Calculated properties

* rubidium bismuth oxide RbBiO3 (R-3), spin-unpolarized: r2SCAN calculated band gap 1.69 eV
* Mn2TlAsTe (Cmcm): r2SCAN+rVV10 calculated band gap 0.81 eV
* Mn2Fe6C (Fm-3m): r2SCAN calculated band gap 0.00 eV
* potassium copper oxide K2CuO2 (Cmmm): r2SCAN+rVV10 calculated band gap 1.36 eV
* strontium lanthanum vanadium oxide Sr2LaVO6 (Cmc21): PBE calculated band gap 2.67 eV
* ZrICl2 (Pmmn): r2SCAN+rVV10 calculated band gap 0.37 eV
* Ac-Cu-Tl compound Ac2CuTl (P4/mmm): PBEsol calculated band gap 0.00 eV
* bismuth chloride BiCl3 (P21/c): r2SCAN calculated band gap 3.60 eV
* rock-salt CaO: an optimally tuned hybrid calculated band gap 6.37 eV; vs lab value: band gap = 6.9 eV (direct, from optical data)
* sodium beryllium phosphide NaBeP (P63/mmc): r2SCAN+rVV10 calculated band gap 1.76 eV
* RbAl(CN2)2 (I4/mcm): HSE06 calculated band gap 4.91 eV
* marcasite-type RuSb2 (Pnnm): HSE06 calculated band gap 0.51 eV; vs lab value: band gap = 0.33 eV (electrical transport)
* K3Au(N3)2 (P-3m1): HSE06 calculated band gap 2.83 eV
* TlBi2O4Br (P4/mmm): HSE06 with spin-orbit coupling calculated band gap 2.11 eV
* Ca2H(BH4)3 (P1): r2SCAN calculated band gap 3.08 eV
* rock-salt BaTe: r2SCANh calculated band gap 2.48 eV
* palladium silver sulfide PdAg2S (Cmcm): HSE06 calculated band gap 0.00 eV
* Li3MnF5 (P21): PBE calculated band gap 2.98 eV
* Ti2N2ICl (Pmm2): HSE06 calculated band gap 0.36 eV
* bismuth copper iron oxide Bi2CuFeO6 (R3): r2SCAN+U calculated band gap 0.53 eV
* cobalt fluoride Co5F14 (C2): r2SCAN calculated band gap 0.13 eV
* strontium tin oxide Sr3Sn2O7 (Cmcm): HSE06 calculated band gap 4.14 eV
* Ho4In2O9 (C2/m): r2SCAN (remark: 4f levels left out) calculated band gap 3.40 eV
* Rh2BeGe (Fm-3m): r2SCAN calculated band gap 0.00 eV